Calculations on tetragonal PbTiO3 in P4mm (+2.4% biaxial strain in the (001) plane) with GGA-PBEsol yield a C11 of 228.9 GPa, a C12 of 91.24 GPa, a C13 of 68.12 GPa, a C33 of 91.87 GPa and a C44 of -147.4 GPa. Experimentally, unstrained PbTiO3 (P4mm) has a C11 of 235 GPa (single crystal, Brillouin scattering), a C13 of 77 GPa (single crystal, Brillouin scattering) and a C44 of 65 GPa (single crystal, Brillouin scattering). Experimentally, unstrained PbTiO3 (perovskite, P4mm) has a C12 of 97 GPa (300 K, Brillouin scattering). Experimentally, unstrained PbTiO3 (tetragonal, P4mm) has a C33 of 66 GPa.

Calculations on Au₂AgSn in P6̄m2 with PET-OMat-S (machine-learned potential) yield a C11 of 73.23 GPa, a C12 of 73.29 GPa, a C13 of 65.51 GPa, a C33 of 137.3 GPa and a C44 of 22.40 GPa.

With PET-OMAD-S (machine-learned potential), we obtain for HfMoC in R3m a C11 of 320.5 GPa, a C12 of 129.9 GPa, a C13 of 116.1 GPa, a C33 of 314.9 GPa and a C44 of -1.39 GPa.

Calculations on HfAu₂Ga in Fm3̄m with PET-OMAD-S (machine-learned potential) yield a C11 of 139.8 GPa, a C12 of 142.7 GPa and a C44 of 25.29 GPa.

With GGA-PBEsol, we obtain for δ-titanium hydride (remark: doubtful: the cell is unstable against strain in DFT) a C11 of 128.4 GPa, a C12 of 164.1 GPa and a C44 of -14.68 GPa.

With PET-OMAD-S (machine-learned potential), we obtain for K in Im-3m a C11 of 1.28 GPa, a C12 of 6.16 GPa and a C44 of 3.12 GPa. In the lab, it shows a C11 of 3.69 GPa (single crystal, 298 K), a C12 of 3.15 GPa (single crystal, 298 K) and a C44 of 1.88 GPa (bcc, single crystal, 295 K, adiabatic).

With DFT-LDA, we obtain for LaAl6 in Pm-3m (remark: doubtful: the cell is unstable against strain in DFT) a C11 of 96.43 GPa, a C12 of 13.07 GPa and a C44 of -23.70 GPa.

Calculations on TiGa in Pm3̄m with GGA-PBEsol (remark: doubtful: the cell is unstable against strain in DFT) yield a C11 of 30.55 GPa, a C12 of 167.2 GPa and a C44 of 37.79 GPa.